{"formula": "GdY2Zn3", "sg": "P4/mmm", "xc": "PBEsol", "Hubbard-I f-to-conduction-band excitation energy [eV]": 7.5}
{"formula": "hexagonal KAs4O6I(0001) slab", "sg": "P6/mmm", "xc": "HSE06, with the vacuum from r2SCAN+rVV10", "IP (HSE06, most stable facet) [eV]": 6.52, "E_vac − EC (HSE06) [eV]": 2.88}
{"formula": "trigonal MgSr2H6", "sg": "P-3m1", "xc": "r2SCAN", "calculated density [g/cm3]": 3.15, "energy relative to the most stable decomposition products [meV/atom]": 5, "cohesion energy [eV atom⁻¹]": 2.69}
{"formula": "Ti on nitride planes Al·Al·Al·Ga·Al·Al·Al on GaN at −2.15% strain, In in channel plane 2", "xc": "PBE", "remark": "planes in order from the GaN", "sheet carrier density [10¹²/cm²]": 15.1, "mean height of the potential barrier [eV]": 1.52, "depth of the 2DEG in the channel [angstrom]": 3.82, "sub-band splitting [eV]": 1.01}
{"formula": "BaMg2Pt2", "sg": "I4/mmm", "xc": "r2SCAN", "magnetization M [Bohr magnetons per atom]": 0.00}
{"formula": "TiN: the TiN(001) surface with 1 Cl and 2 H added, and 1 N removed, structure c734c3", "xc": "PBEsol", "energy relative to the starting structure [eV]": -2.36}
{"formula": "LaNi3", "sg": "R-3m", "case": "(0001) surface", "xc": "PET-MAD (on structures that it relaxed, not DFT)", "Ea(N2(g) dissociative adsorption, MLIP//MLIP) [eV]": 0.00, "energy barrier for N2(ads) dissociation from a machine learning force field (MLFF), with structures optimised by the same model [eV]": 0.88}
{"formula": "rhombohedral TiSrO3", "sg": "R-3c", "xc": "r2SCAN", "atomic volume [Å^3/atom]": 11.9, "expt.": "TiSrO3 (Pm-3m): volume = 11.85 Å³/atom (diffraction)"}
{"formula": "tetragonal Ni2ErSi2(103) slab", "sg": "I4/mmm", "xc": "BEEF-vdW, on RPBE's structures", "E_ads(N) from BEEF-vdW [eV]": -0.93}
{"formula": "Si with 2 B, 1 F and 1 H added and 1 host atom(s) removed (charge state −1, configuration 462253)", "xc": "PBEsol", "energy relative to the starting structure [eV]": -0.32}
{"formula": "C15 Be2Cu", "xc": "r2SCAN", "atomic volume [Å^3/atom]": 8.8}
{"formula": "rhombohedral AlBa2SbO6", "sg": "R-3m", "xc": "r2SCAN", "computed band-gap energy [eV]": 3.37}